Sn3W2S2Se8 (space group P3m1, No. 156) by DFT-LDA -> density of states within about 0.4 eV of the Fermi level 0.304 states/eV per atom
magnesium tin oxide (MgSn3O4) (space group P4mm, No. 99) by GW (G0W0 from r²SCAN) -> computed smallest direct gap 1.865 eV
tantalum niobium bismuth oxide (TaNb2BiO10) (space group Cm, No. 8), at 8 GPa by r2SCAN meta-GGA -> volume 13 Å³ per atom
Al5YB2N8 (space group P3m1, No. 156) by PET-OMat-S (machine-learned potential) (remark: without LO-TO splitting) -> highest zone-center phonon frequency 1123 cm⁻¹
BeNaKGeCl6 (space group R3, No. 146) by DFT (PBEsol) -> volume 27 Å³ per atom
calcium lanthanum indium silicide (Ca2LaInSi) (space group I4mm, No. 107), (001)-plane biaxial strain: -1% by HSE06 hybrid DFT -> density of states within about 0.2 eV of the Fermi level 0.703 states/eV per atom
Ta3O8 (space group Pmma), +1.5% uniaxial strain along [010], other dimensions held by r²SCAN+SOC -> density of states within about 0.4 eV of the Fermi level 0.428 states/eV per atom
C6H6Al2F2O4 (space group P-1) by HSE06+D3 -> computed band gap 4.5 eV
Ti4SiC3 MAX phase by PET-OMAD-S (machine-learned potential) -> lowest optical phonon at the zone centre (negative if imaginary) 76.77 cm⁻¹
Sc-Ni-Pt-Au compound ScNi2Pt2Au (space group Imm2, No. 44) by AM05 -> density of states within about 0.2 eV of the Fermi level 0.854 states/eV per atom
C5H4N2O2 (space group P21/m, No. 11), -3% [010] uniaxial strain, lateral dimensions fixed by SCAN+rVV10 -> computed band gap 3.2 eV
tellurium dioxide (space group P-421m, No. 113) by GW (G0W0 from HSE06) -> computed band gap 4.7 eV [experiment: TeO2 (α, P41212): optical gap = 3.75 eV]
Mn-Fe-Ni compound MnFe8Ni3 (space group Pmmm, No. 47), at 10 GPa by r2SCAN meta-GGA -> lattice constant a 3.960 Å, lattice constant b 3.984 Å, lattice constant c 8.479 Å, density 8.414 g/cm³, mean distance to the nearest neighbour 2.425 Å, shortest distance from Ni to its first shell of neighbours 2.426 Å
beta-cristobalite silica (space group I-42d, No. 122) by DFT (PBEsol) -> volume 15 Å³ per atom [experiment: SiO2 (P3221): volume = 12.56 Å³/atom (diffraction)]
silane (space group I-43m, No. 217) by HSE06+D3 (remark: doubtful: two programs disagree under rVV10) -> lattice constant a 5.201 Å
Nb2Cu (space group P63/mmc), at 20 GPa by MACE-MPA-0 (machine-learned potential) -> volume 15 Å³ per atom
CuAg2PS4 (space group I-42m, No. 121) by rVV10+U -> mean electron effective mass 0.18 electron masses
Ti-Pd-Pt-In compound Ti3Pd2PtIn3 (space group P-62m, No. 189), uniaxial strain ∥ [0001]: +1.2% by PBEsol+DMFT -> largest lasting moment of a d shell in the paramagnet 0.452 μB, largest instantaneous moment of a d shell 1.686 μB, mass enhancement of the quasiparticles 1.497
barium yttrium copper silicide (BaYCu2Si2) (space group P-3m1, No. 164) by PET-OMat-S (machine-learned potential) -> lowest optical phonon at the zone centre (negative if imaginary) 69.02 cm⁻¹
bismuth niobate (space group Cmc21, No. 36) by DFT (PBEsol) -> hole mass (harmonic mean over directions) 1.443 m_e
TaRhAl5 (space group P4/mmm) by PET-OMAD-S (machine-learned potential) (remark: without LO-TO splitting) -> highest zone-center phonon frequency 362 cm⁻¹
tin tungsten molybdenum sulfide (Sn2WMoS8) (space group P3m1, No. 156), uniaxial strain ∥ [1-100]: -1.5% by HSE06+D3(BJ) (remark: doubtful: the step to a band edge, which was taken from another method's bands, may not hold here) -> computed band gap 0.2 eV
YbLa2O4I (space group P4/mmm) by HSE06 hybrid DFT -> volume 19 Å³ per atom
PbCu3O4 (space group Pc) by optPBE-vdW (remark: doubtful: it includes the strain energy of another functional's geometry) -> formation energy -0.7 eV per atom